Simulation summary

With DFT-r2SCAN, we obtain for NiHf (R-3m, #166) a volume of 16.8 Å³ per atom.
With DFT-PBEsol, we obtain for ordered LuW0.5Mo0.5 (P4mm, #99) a volume of 20.8 Å³ per atom.
With optPBE-vdW, we obtain for Ge3Bi2Te6 (R3m, #160) (at 4 GPa) a volume of 29.1 Å³ per atom. When Ge3Bi2Te6 (R3m) at ambient pressure is measured, the volume is 28.37 Å³/atom (diffraction).
Calculations on TlPbI3 (thallium lead iodide) (Cmcm, #63) with DFT-PBEsol yield a volume of 39.7 Å³ per atom. When it is measured, the volume is 40.81 Å³/atom (diffraction).
Calculations on SnSi6C2Ge5 (R3m) (at 3 GPa) with PET-OMAD-S (machine-learned potential) yield a volume of 18.1 Å³ per atom.
Calculations on ordered AlP0.5As0.5 (P4/mmm, #123) with DFT-PBEsol yield a volume of 17.0 Å³ per atom.
With DFT-r2SCAN, we obtain for YAgSi (P-62m, #189) a volume of 20.0 Å³ per atom.
Calculations on CoNi5Cu4 (P4/mmm, #123) (-1.6% uniaxial deformation along [100]) with CHGNet 0.3.0 (machine-learned potential) yield a volume of 11.1 Å³ per atom.
With GFN1-xTB (tight binding), we obtain for ordered Si0.5Ge0.5 (P-4m2, #115) a volume of 23.1 Å³ per atom.
With DFT-PBEsol, we obtain for FeCo2Zn3 (Cmmm, #65) a volume of 11.8 Å³ per atom.
Calculations on MgCd4S4Te (I-4m2) with MACE-MPA-0 (machine-learned potential) yield a volume of 27.5 Å³ per atom.
Calculations on C4H4O2 (P-1, #2) (at 4 GPa) with r2SCAN+D3(BJ) yield a volume of 8.1 Å³ per atom. In experiments on C4H4O2 (P-1) at ambient pressure, the volume is 9.67 Å³/atom (298 K, diffraction).
Calculations on Ta3Ti3WIr5 (Cmm2, #35) (at 5 GPa) with DFT-PBEsol yield a volume of 15.0 Å³ per atom.
Calculations on La3In2Ga (P-3m1) (+1.6% biaxial strain in the (11-20) plane) with DFT-PBEsol yield a volume of 28.9 Å³ per atom.
Calculations on NbW5Mo (Fmm2, #42) (-1% biaxial strain parallel to (010)) with DFT-r2SCAN yield a volume of 15.9 Å³ per atom.
Calculations on Zr3Cu4SiGe (P-6, #174) with PET-OMAD-S (machine-learned potential) yield a volume of 15.3 Å³ per atom.
With DFT-HSE06, we obtain for UCuGa (P-62m, #189) (remark: doubtful: it relaxed to a cell whose proportions differ from the given one's by over 8%) a volume of 19.0 Å³ per atom.
With DFT-HSE06, we obtain for Sc3UCo6Ge2 (P3m1, #156) (+1% biaxial strain parallel to (0001)) a volume of 14.0 Å³ per atom.
With DFT-HSE06, we obtain for khatyrkite (Al2Cu) a volume of 14.8 Å³ per atom. As measured, it has a volume of 14.96 Å³/atom (diffraction).
With DFT-r2SCAN, we obtain for CaSc2O4 (Pnma) (at 10 GPa) a volume of 11.2 Å³ per atom. Experiment gives CaSc2O4 (Pnma) at ambient pressure a volume of 11.80 Å³/atom (diffraction).
With DFT-PBEsol, we obtain for ordered YTa0.5Nb0.5O4 (P2, #3) a volume of 12.1 Å³ per atom.
Calculations on PdAgCuO4 (Imma, #74) (+1% biaxial strain parallel to (001)) with DFT-r2SCAN yield a volume of 11.9 Å³ per atom.
With PET-MAD-S 1.6 (machine-learned potential), we obtain for MoSiGe (P3212, #153) (+1.5% biaxial strain parallel to (11-20)) a volume of 14.4 Å³ per atom.
With SevenNet-l3i5 (machine-learned potential), we obtain for SrAg2S2 (C2/c) a volume of 23.3 Å³ per atom.